Ge₃MnS₂Se₂ (Imm2, no. 44), +1.5% (001) biaxial strain; DFT (PBE); volume per atom 21.3 Å³/atom
O₄Sn₃Zn (Cm, no. 8); rev-vdW-DF2; volume per atom 16.6 Å³/atom
NbRu (P4/mmm), at 10 GPa; PET-OMat-S (machine-learned potential); volume per atom 15.5 Å³/atom [measured: NbRu (P4/mmm) at ambient pressure: volume 15.88 Å³/atom (diffraction)]
marcasite-type NiSb₂, +2.4% (001) biaxial strain; DFT (PBE); volume per atom 22.1 Å³/atom [measured: unstrained NiSb2 (Pnnm): volume 19.00 Å³/atom (diffraction)]
ordered SnS₁.₅Te₀.₅ (R-3m, no. 166); DFT (PBEsol); volume per atom 25.5 Å³/atom
O₆SnWYb (P4mm, no. 99), at 9 gigapascals; SevenNet-0 (machine-learned potential); volume per atom 13.2 Å³/atom
ordered W₀.₅Mo₀.₅STe (Cm, no. 8), -0.75% (100) biaxial strain; DFT-LDA; volume per atom 20.8 Å³/atom
Co3NiSiGe (Pm), +3% biaxial strain in the (010) plane; PET-OMat-S (machine-learned potential); volume per atom 11.5 Å³/atom
rock-salt InN (Fm-3m), at 10 GPa; revTPSS; volume per atom 12.1 Å³/atom [measured: InN (P63mc) at ambient pressure: volume 15.39 Å³/atom (diffraction)]
Al₅In (C2/m, no. 12); SevenNet-0 (machine-learned potential) (remark: doubtful: it relaxed to a cell whose proportions differ from the given one's by over 8%); volume per atom 18.7 Å³/atom
O₃Y₂ (P6/mmm, no. 191), starting from the P321 structure; DFT (PBEsol); volume per atom 18.2 Å³/atom [measured: O3Y2 (Ia-3): volume 14.81 Å³/atom (diffraction)]
WZ InP, under uniaxial strain of +1.5% in the [0001] direction; PET-OMat-S (machine-learned potential); volume per atom 26.7 Å³/atom [measured: unstrained InP (F-43m): volume 25.03 Å³/atom (diffraction)]
ordered Sn₀.₅Ge₀.₅S₀.₂₅Se₁.₇₅ (Cm, no. 8), under uniaxial strain of +1% in the [001] direction; PBE+D3(BJ); volume per atom 23.6 Å³/atom
CuY (Pm-3m, no. 221); r2SCAN meta-GGA; volume per atom 20.8 Å³/atom
Ag₃GaO₃ (R32, no. 155); DFT (PBEsol); volume per atom 14.4 Å³/atom
ordered Ge₀.₃₇₅Si₀.₆₂₅ (R3m, no. 160); DFT (PBEsol); volume per atom 21.5 Å³/atom
fluorite-type PtSn₂; r2SCAN meta-GGA; volume per atom 22.6 Å³/atom [measured: volume 22.25 Å³/atom (diffraction)]
Al₅GaN₃P₃ (Cm, no. 8), -0.5% (001) biaxial strain; MACE-MPA-0 (machine-learned potential); volume per atom 15.0 Å³/atom
CdAl4O7 (C2/c), -1.2% uniaxial strain along [100]; rSCAN; volume per atom 12.1 Å³/atom
Br₂Cr (C2/m, no. 12), at 3 gigapascals; rVV10 (remark: not the ground state); volume per atom 24.4 Å³/atom
Mg₂O₄Ti (P4₁22, no. 91), -3% (001) biaxial strain; PET-OMat-S (machine-learned potential); volume per atom 10.8 Å³/atom
GeSn₂Te₃ (P-3m1, no. 164); DFT (PBEsol); volume per atom 29.3 Å³/atom
Mg2ZnO3 (P-3m1), +3% biaxial strain in the (0001) plane; revTPSS; volume per atom 10.0 Å³/atom
ordered TiSi₀.₅Ge₁.₅ (C2, no. 5), under uniaxial strain of +0.5% in the [001] direction; r2SCAN meta-GGA; volume per atom 15.4 Å³/atom